Computed values

2H-AsGa, (11-20) facet, film 12.0 angstroms in thickness by DFT (PBEsol) → ionization potential 5.03 eV [measured: AsGa (F-43m): ionisation energy = 5.47 eV (vacuum-cleaved surface)]
Ga2TeSe (space group P3m1), sheet, 3 layers by HSEsol (remark: doubtful) → ionization potential 5.85 eV
ordered Hf0.5Ti0.5O2 (space group C2), (1 0 0) facet, film 7.3 angstroms in thickness by HSE06 hybrid DFT → ionization potential 8.74 eV
GaAl3N4 (space group Cm), (010) surface, 7.8 Å film by DFT-LDA → ionization potential 5.95 eV
InSbSeTe2 (space group R3m), two-dimensional (2D) nanosheet, 1 layer thick by PBE+D3(BJ) (remark: doubtful) → ionization potential 4.61 eV
ordered In0.5Ga0.5N, (010)-cut slab, ca. 12 Å thick, in the ordered crystal's own setting by DFT-LDA → ionization potential 5.49 eV
SiGe (space group P3m1), (11-20) surface, 4.0 Å film, hydrogen-capped by DFT-LDA → ionization potential 5.10 eV
KSbS2 (space group C2/c), (001) surface, 8.9 Å film by DFT (PBE) → ionization potential 4.67 eV
Ge2SeSnTe2 (space group P3m1), (11-20) facet, film 6.3 angstroms in thickness by DFT (PBEsol) → ionization potential 4.92 eV
GaSe2Tl (space group I4/mcm), (1 0 0) facet, film 7.8 angstroms in thickness by DFT (PBEsol) → ionization potential 5.55 eV
wurtzite AlAs (space group P63mc), (11-20) surface, 12.0 Å film by DFT (PBEsol) → ionization potential 5.42 eV [measured: AlAs (F-43m): ionisation energy = 6 eV]
zincblende GaP, (1 1 0) facet, film 5.8 angstroms in thickness by DFT (PBE) → ionization potential 5.36 eV [measured: ionisation energy = 6.01 eV ((110) face)]
ordered GeS0.75Se1.25 (space group C2), (1 0 0) facet, film 15.3 angstroms in thickness by PBE0@PBE → ionization potential 6.76 eV
CaSSrTe (space group R3m), (11-20) facet, film 6.6 angstroms in thickness by DFT (PBE) → ionization potential 4.04 eV
InTe (space group R3m), two-dimensional (2D) nanosheet, 1 layer thick by PBE+D3(BJ) → ionization potential 5.46 eV
lonsdaleite Si, (10-10) facet, H-terminated 13.3 Å slab by revTPSS → ionization potential 4.58 eV
BAlN2, (11-20) film, about 9 Å thick (on the ordered crystal's own axes), with Sc for the outermost Al by DFT (PBEsol) → ionization potential 3.41 eV
In2SeS (space group P21/m), sheet, 1 layer by PBEsol+D3 → ionization potential 5.66 eV
Ge2N4Si (space group P2_1/m), (0 1 0) facet, film 6.0 angstroms in thickness by PBE0@PBE → ionization potential 7.44 eV
ordered Mg0.5Cd0.5S (space group R3m), (11-20) facet, film 4.1 angstroms in thickness by r2SCAN meta-GGA → ionization potential 6.66 eV
4H-S2Sn (space group P6_3mc), two-dimensional (2D) nanosheet, thickness of 5 layers by DFT-LDA (remark: doubtful) → ionization potential 6.48 eV [measured: S2Sn (P-3m1): ionisation energy = 6.44 eV (single crystal, 300 K, slight surface contamination, possible band bending, XPS)]
Sn4Se5S3 (space group Cm), sheet, 1 layer by r2SCAN+D3(BJ)-ATM (remark: doubtful) → ionization potential 6.43 eV
B2NP (space group P3m1), (11-20) facet, film 5.8 angstroms in thickness by DFT (PBEsol) → ionization potential 5.30 eV
HgZnSeTe (space group P3m1), (11-20) surface, 8.6 Å film by HSE03 → ionization potential 5.86 eV